## TiVB2 [Amm2]
r²SCAN results
lattice constant a: 3.001 Å
lattice constant b: 3.137 Å
lattice constant c: 8.293 Å
density: 5.123 g/cm³
mean distance to the nearest neighbour: 2.041 Å

## CaCdCu4O6 [Pmm2], under biaxial strain of +1% in the (001) plane, other dimensions fixed
vdW-DF3-opt1 results
density of states within about 0.4 eV of the Fermi level: 0.293 states/eV per atom

## ordered Sn0.5Ge0.5C2 [Cm]
HSE06 results
computed band gap: 0.00 eV

## 1T-NbSe2 [P-3m1]
r²SCAN+D3(BJ) results
density of states within about 0.2 eV of the Fermi level: 0.592 states/eV per atom
mean Fermi velocity: 4.605 10⁵ m/s

## Cu2YMnSe4 [I-42m]
HSE06 results
net moment: 0.50 μB/atom

## C50H56F4N4O2 [P-1]
PBE0 results
computed smallest direct gap: 1.256 eV

## Mg2Sc3MnS8 [R-3m], at p = 2 GPa
HSE06 results
net moment: 0.29 μB/atom

## ZnInGaSe3Te [P1], P1-ordered, unlike-pair fraction 100%
r²SCAN results
volume: 27.8 Å³/atom

## Hg2ZnSeTe2 [P3m1], at 2 GPa
Stillinger-Weber (force field) results
volume: 28.4 Å³/atom

## Rh3Co2 [R-3m]
MACE-MPA-0 (machine-learned potential) results
lowest optical phonon at the zone centre (negative if imaginary): 81.00 cm⁻¹

## Tl2Bi2Se5 [P-3m1]
rev-vdW-DF2 results
energy of formation: -0.32 eV/atom

## Hf2S3Se [Cm]
MACE-MPA-0+D3(BJ) (machine-learned potential) results
remark: doubtful: it relaxed to a cell whose proportions differ from the given one's by over 8%
volume: 24.5 Å³/atom

## Ca2SiSe4 [P21/m]
r²SCAN results
volume: 25.7 Å³/atom

## MnFe3 [Pmma], uniaxial [100] strain of +3%
PBEsol results
net moment: 1.81 μB/atom

## C22F14 [P21/c], -1% biaxial strain in the (010) plane
r²SCAN+D3(BJ) results
volume: 10.6 Å³/atom
experimental value: unstrained C22F14 (P21/c): volume = 11.07 Å³/atom (173 K, diffraction)

## Sc3Co2Al4 [P-6], collinear AFM, moments changing sign from one (0001) plane to the next
r²SCAN results
net moment: 0.07 μB/atom

## CrMo2Si2C5 [P3m1]
r²SCAN results
energy of formation: 0.26 eV/atom

## CF4 phase II, at p = 3 GPa
r²SCAN+D4 results
remark: doubtful
hole mass (harmonic mean over directions): 7.055 m_e

## trigonal BaSi2 [P-3m1], -0.8% uniaxial strain along [11-20]
HSE06 results
density of states within about 0.2 eV of the Fermi level: 0.207 states/eV per atom
mean Fermi velocity: 6.724 10⁵ m/s

## Na5AuCl4 [C2/m]
PBEsol results
volume: 22.8 Å³/atom

## Cs2Rb2Ag2PAs [Pm]
rSCAN results
remark: doubtful: it includes the strain energy of another functional's geometry
energy of formation: -0.41 eV/atom

## TaMnCoRh [I-4m2]
PBEsol results
longitudinal speed of sound in a polycrystal: 5.311 km/s
transverse speed of sound in a polycrystal: 2.834 km/s
elastic Debye temperature: 400.5 K

## ZnCd3STe3 [P3m1]
r²SCAN results
mean electron mass: 0.12 m_e

## WCo7 [Fm-3m], under biaxial strain of +2% in the (001) plane, other dimensions fixed
PET-OMat-S (machine-learned potential) results
energy relative to the unstrained cell: 11.44 meV/atom
mean in-plane stress, positive in tension: 7.725 GPa

## Ta2Ni3 [P4/nmm]
LDA results
volume: 12.8 Å³/atom

## UCuAs2 [P4/nmm], +0.5% biaxial strain parallel to (001)
PBEsol results
net moment: 0.52 μB/atom
experimental value: UCuAs2 (P4/nmm): net moment = 0.318 μB/atom (by magnetic measurements, on a single crystal)

## Cd4Mg3ZnS2Te6 [Cm]
PBEsol results
hole mass (harmonic mean over directions): 0.302 m_e

## FeVSb2O8F2 [P-1]
PET-OMat-S (machine-learned potential) results
lowest optical phonon at the zone centre (negative if imaginary): 69.98 cm⁻¹

## Cu5Ge [C2/m]
WC results
remark: doubtful: it includes the strain energy of another functional's geometry
energy of formation: -0.01 eV/atom

## CsCl-type FeAl, shear strain of +1.5% between the [001] and [110] directions
PBEsol results
net moment: 0.34 μB/atom

## B6P3NSb2 [P3m1]
HSE06 results
remark: doubtful: it includes the strain energy of another functional's geometry
energy of formation: 0.17 eV/atom

## Ti3Al [P63/mmc], +1.2% biaxial strain in the (10-10) plane
EAM (force field) results
volume: 17.4 Å³/atom
experimental value: unstrained Ti3Al (P63/mmc): volume = 16.72 Å³/atom (300 K, diffraction)